Compound & Space group & System & Functional & Remark & Result & measured \\
\hline
Nb$_2$Cd$_3$Ir$_3$ intermetallic & No. 166 & 1 + 1 superlattice & LDA & - & density of states within about 0.4 eV of the Fermi energy 0.752 states/eV per atom & - \\
Zr2TeSe & Pmc21 & 1 + 1 superlattice & PET-OMAD-S (machine-learned potential) & - & bulk modulus K 97 GPa & - \\
niobium boride (Nb$_2$B$_3$) & No. 63 & - & optPBE-vdW & - & density of states within about 0.4 eV of the Fermi energy 0.283 states/eV per atom & - \\
Ga$_2$Y$_6$CN & No. 123 & 1 + 1 superlattice & PBEsol & - & density of states within about 0.4 eV of the Fermi energy 0.319 states/eV per atom & - \\
wurtzite ZnO & P63mc & - & LDA & - & bulk modulus K 158 GPa & bulk modulus = 143 GPa \\
WMoBC$_2$ & No. 44 & 1 + 1 superlattice & PBEsol & - & atomic volume 9 A^3/atom & - \\
TaZrSTe$_3$ & No. 156 & - & LDA & - & density of states within about 0.4 eV of the Fermi energy 0.470 states/eV per atom & - \\
4H-tin disulfide & - & - & HSE06+D3 & - & unit cell dimension a 3.648 angstrom; lattice parameter c 12.22 angstrom; D$_{calc}$ 4.310 g cm⁻³; average distance from each atom to its closest neighbor 2.557 angstrom; mean interatomic distance between sulfur and its 3 nearest neighbouring atoms 2.557 angstrom & a = 3.647, c = 11.811 Å (4-layer polytype); SnS2 (berndtite, P-3m1): density = 4.5 g/cm³ (synthetic) \\
potassium gold phosphide (KAu$_2$P) & No. 122 & - & SCAN & doubtful: it includes the strain energy of another functional's geometry & formation energy from the elements -0.5 eV per atom & - \\
ScPtPdZn & I-4m2 & - & MACE-MPA-0 (machine-learned potential) & - & formation energy from the elements -0.9 eV per atom & - \\
Sn$_2$In$_4$AgLiSr$_2$ & No. 39 & 2 + 2 superlattice & PET-OMat-S (machine-learned potential) & - & formation energy from the elements -0.4 eV per atom & - \\
strontium platinum germanide (SrPt$_2$Ge) & No. 166 & - & r²SCAN & - & density of states within about 0.4 eV of the Fermi energy 0.412 states/eV per atom & - \\